Calculated properties

crystal, space group, case, theory, result, lab value
Cu3Ge, I4/mmm, -, r2SCAN-L, density of states within about 0.2 eV of the Fermi energy 0.258 states/eV per atom; average vF 8.548 10⁵ m/s, -
Mg6Pd2AlGa, Pmm2, uniaxial strain ∥ [010]: +0.5%, LDA, density of states within about 0.2 eV of the Fermi energy 0.362 states/eV per atom, -
Nb2Co3Al, Cmmm, -, SOGGA, density of states within about 0.2 eV of the Fermi energy 1.023 states/eV per atom, -
Ti2FeCo2, Immm, -, vdW-DF2, density of states within about 0.2 eV of the Fermi energy 1.200 states/eV per atom; spin polarization ratio near the Fermi energy -16.23 %; maximum spin magnetic moment on a single atom 1.171 Bohr magnetons, -
Nb6MnAl, Pm-3, -, r²SCAN, density of states within about 0.2 eV of the Fermi energy 0.619 states/eV per atom; modulus of rigidity (Hill average) 75.90 GPa; VRH Young's modulus 200.4 GPa; c11 353.0 GPa; c12 102.3 GPa; c44 53.59 GPa, -
Co6AlGa, P4/mmm, -0.75% biaxial strain parallel to (110), rMS-RPBEl, density of states within about 0.2 eV of the Fermi energy 0.750 states/eV per atom; spin polarization ratio near the Fermi energy -54.65 %; maximum spin magnetic moment on a single atom 1.689 Bohr magnetons, -
CdPbPSb, I212121, with the lattice vectors of CdPbAsSb, PBEsol, density of states within about 0.2 eV of the Fermi energy 0.137 states/eV per atom, -
Sc3CoAg2, P4/mmm, -, vdW-DF-C09, density of states within about 0.2 eV of the Fermi energy 0.844 states/eV per atom; spin polarization ratio near the Fermi energy -0.24 %; maximum spin magnetic moment on a single atom 0.529 Bohr magnetons, -
NaAc2FeSe6, Fm-3m, -, r²SCAN, density of states within about 0.2 eV of the Fermi energy 0.404 states/eV per atom; spin polarization ratio near the Fermi energy -29.17 %; maximum spin magnetic moment on a single atom 2.911 Bohr magnetons, -
DyRu2Si2, I4/mmm, -, r²SCAN, density of states within about 0.2 eV of the Fermi energy 1.301 states/eV per atom; spin polarization ratio near the Fermi energy -63.36 %; maximum spin magnetic moment on a single atom 4.623 Bohr magnetons, "ordered moment 10 μB (for Dy, 1.6 K, neutron diffraction)"
CaIrO3, P6322, +1% biaxial strain in the (0001) plane, LDA, density of states within about 0.2 eV of the Fermi energy 0.550 states/eV per atom, -
PdNb2Te6, C2/m, -, HSE06, density of states within about 0.2 eV of the Fermi energy 0.215 states/eV per atom, -
Cu2YMnSe4, I-42m, -, r²SCAN, density of states within about 0.2 eV of the Fermi energy 0.470 states/eV per atom; spin polarization ratio near the Fermi energy 97.16 %; maximum spin magnetic moment on a single atom 4.179 Bohr magnetons, -
TiInBr6, R-3, -, mBEEF, density of states within about 0.2 eV of the Fermi energy 0.311 states/eV per atom, -
Zr5Cu2In, I4/mmm, -, WC, density of states within about 0.2 eV of the Fermi energy 0.864 states/eV per atom, -
ZrTaSTe3, P3m1, "biaxially strained by +3% in the (0001) plane, cell otherwise fixed", r2SCAN+D3(BJ), "density of states within about 0.2 eV of the Fermi energy 0.645 states/eV per atom; total energy per atom referenced to zero strain 16.93 meV/atom; average in-plane normal stress (+ tensile, − compressive) 3.233 GPa", -